{"compound": "WMo₂C₃", "space_group": "P6̄m2, #187", "system": "substitutional Nb impurity at the Mo site (Nb_{Mo}), 1 out of 8", "method": "r²SCAN+rVV10", "density of states within about 0.4 eV of the Fermi level [states/eV per atom]": 0.236}
{"compound": "wurtzite aluminium nitride", "space_group": "P6₃mc, #186", "method": "PBEsol", "volume [Å³/atom]": 10.5, "experimental value": "volume = 10.43 Å³/atom (diffraction)"}
{"compound": "Sn₂Pb₃Ge₅", "space_group": "C2, #5", "method": "WC", "density of states within about 0.4 eV of the Fermi level [states/eV per atom]": 0.130}
{"compound": "Ti₂PBr", "space_group": "P6̄m2, #187", "method": "PBE", "remark": "doubtful: the average over energy may be far from the value at the Fermi level itself, and can even change the other way", "density of states within about 0.4 eV of the Fermi level [states/eV per atom]": 0.531}
{"compound": "Cd₃SeTe₂(112̄0)", "space_group": "P3m1, #156", "system": "8.9 Å thick", "method": "PW91", "remark": "doubtful: it includes the strain energy of another functional's geometry", "surface energy [J/m2]": 0.17}
{"compound": "Sn3SiS8", "system": "sheet", "method": "optB86b-vdW", "electron affinity [eV]": 5.49}
{"compound": "Ti₃CN₂(001)", "space_group": "I4/mmm, #139", "system": "6.4 Å thick", "method": "WC", "density of states within about 0.2 eV of the Fermi level [states/eV per atom]": 0.330}
{"compound": "Al4HfZrC5", "space_group": "Cm", "system": "Hg substituting for Al (site 1 of 4), 1 in 12", "method": "AM05", "remark": "doubtful: it includes the strain energy of another functional's geometry", "substitution energy [eV]": 5.15}